Calculations on tetragonal TiZrO4 (space group I-4m2) ((001) plane strained biaxially by -1%) with DFT (LDA) yield an average high-frequency dielectric constant of 5.587, a long-wavelength index of refraction (isotropic average) of 2.364 and a refractive index difference n_e − n_o of -0.159. Experiment gives TiZrO4 (Pbcn) a refractive index of 2.2 (film, at 500 nm).
Calculations on cubic BiLiCs2Br6 (space group Fm-3m) (+0.5% uniaxial deformation along [111]) with DFT-PBEsol yield an average high-frequency dielectric constant of 3.994, a long-wavelength index of refraction (isotropic average) of 1.998 and a refractive index difference n_e − n_o of -0.001.
Calculations on ScInN2 (space group P4/mmm) with DFT-PBEsol (remark: doubtful) yield an average high-frequency dielectric constant of 10.88.
With DFT-PBE, we obtain for orthorhombic Pb2MgS2Se (space group Immm) ((001) plane strained biaxially by -2.4%) (remark: doubtful) an average high-frequency dielectric constant of 11.99 and a long-wavelength index of refraction (isotropic average) of 3.463.
With DFT-PBEsol, we obtain for tetragonal HgMgS2 (space group P-4m2) (remark: doubtful) an average high-frequency dielectric constant of 6.444 and a long-wavelength index of refraction (isotropic average) of 2.538.
With r2SCAN+D3(BJ), we obtain for cubic Si3N4 an average high-frequency dielectric constant of 4.917, a long-wavelength index of refraction (isotropic average) of 2.217 and a refractive index difference n_e − n_o of 0.000. In the lab, Si3N4 (amorphous) shows an electronic permittivity of 3.8 and a refractive index of 2.05 (298 K).
With DFT-PBE, we obtain for Ag2Cu2OS (space group Cmm2) (remark: doubtful) an average high-frequency dielectric constant of 7.409.
Calculations on tetragonal TiPbO3 ((001) plane strained biaxially by -0.5%) with DFT-PBEsol yield an average high-frequency dielectric constant of 6.214, a long-wavelength index of refraction (isotropic average) of 2.493 and a refractive index difference n_e − n_o of -0.056. Measurements on unstrained TiPbO3 (P4mm) find an electronic permittivity of 6.25. Measurements on unstrained TiPbO3 (tetragonal, P4mm) find a refractive index of 2.75 (at 589 nm).
Calculations on rhombohedral ScSbSe2Te (space group R3m) with PBE+D3(BJ) (remark: doubtful) yield an average high-frequency dielectric constant of 16.56 and a long-wavelength index of refraction (isotropic average) of 4.069.
With DFT-PBEsol, we obtain for trigonal GaYN2 (space group P3m1) ((0001) plane strained biaxially by +2.4%) (remark: doubtful) an average high-frequency dielectric constant of 7.887.
Calculations on SnC (space group P63mc) with DFT-PBE (remark: doubtful) yield an average high-frequency dielectric constant of 10.58 and a long-wavelength index of refraction (isotropic average) of 3.253.
Calculations on orthorhombic Zn2CdMgO4 (space group Pmm2) with DFT (LDA) (remark: doubtful) yield an average high-frequency dielectric constant of 5.196 and a long-wavelength index of refraction (isotropic average) of 2.280.
With DFT-PBE, we obtain for rhombohedral MgGeN2 (space group R-3m) ((0001) plane strained biaxially by +1%) an average high-frequency dielectric constant of 6.265, a long-wavelength index of refraction (isotropic average) of 2.503 and a refractive index difference n_e − n_o of -0.221.
With PBE+D3(BJ), we obtain for AlBNAs (space group P-6m2) (remark: doubtful) an average high-frequency dielectric constant of 9.672.
With DFT-PBE, we obtain for tetragonal ZnCdSe2 (space group P-4m2) (remark: doubtful) an average high-frequency dielectric constant of 7.979 and a long-wavelength index of refraction (isotropic average) of 2.825.
With DFT-PBEsol, we obtain for trigonal AlGaN2 (space group P3m1) an average high-frequency dielectric constant of 5.233, a long-wavelength index of refraction (isotropic average) of 2.288 and a refractive index difference n_e − n_o of 0.039. Experimentally, Al0.5Ga0.5N (alloy, P63mc) has an electronic permittivity of 4.4 (film, in the basal plane, infrared ellipsometry).
With DFT (r2SCAN), we obtain for tetragonal PbSnBa2O6 (space group I4/m) (remark: doubtful) an average high-frequency dielectric constant of 5.486 and a long-wavelength index of refraction (isotropic average) of 2.342.
With DFT-PBE, we obtain for WO3 (space group R-3c) (remark: doubtful) an average high-frequency dielectric constant of 9.573 and a long-wavelength index of refraction (isotropic average) of 3.094. Experimentally, WO3 (P21/c) has an electronic permittivity of 5 (300 K) and a refractive index of 2.5 (single crystal, 298 K, mean of principal indices, modified Chaulnes method).
Calculations on trigonal AlScN2 (space group P3m1) with DFT-PBEsol yield an average high-frequency dielectric constant of 5.944, a long-wavelength index of refraction (isotropic average) of 2.438 and a refractive index difference n_e − n_o of -0.004.
With PBE+D3(BJ), we obtain for orthorhombic ZnBeSeTe (space group Pmm2) (+3.6% biaxial strain in (100), no Poisson relaxation) (remark: doubtful) an average high-frequency dielectric constant of 6.841.
With DFT (r2SCAN), we obtain for rhombohedral ZnMgO2 (space group R-3m) (-4.5% biaxial strain in (0001), no Poisson relaxation) an average high-frequency dielectric constant of 3.592.
With DFT-PBE, we obtain for rhombohedral PtHf3S8 (space group R-3m) (remark: doubtful) an average high-frequency dielectric constant of 9.301 and a long-wavelength index of refraction (isotropic average) of 3.050.
Calculations on cubic ZnMg3O4 (space group Pm-3m) with revPBE+U+D4 yield an average high-frequency dielectric constant of 3.658, a long-wavelength index of refraction (isotropic average) of 1.913 and a refractive index difference n_e − n_o of 0.000.
With DFT-PBEsol, we obtain for altaite (PbTe) (+1.2% uniaxial deformation along [001]) (remark: doubtful) an average high-frequency dielectric constant of 30.69 and a long-wavelength index of refraction (isotropic average) of 5.540. Experimentally, unstrained PbTe (Fm-3m) has a refractive index of 5.63 (long-wavelength electronic limit). Experimentally, unstrained PbTe (cubic, Fm-3m) has an electronic permittivity of 33.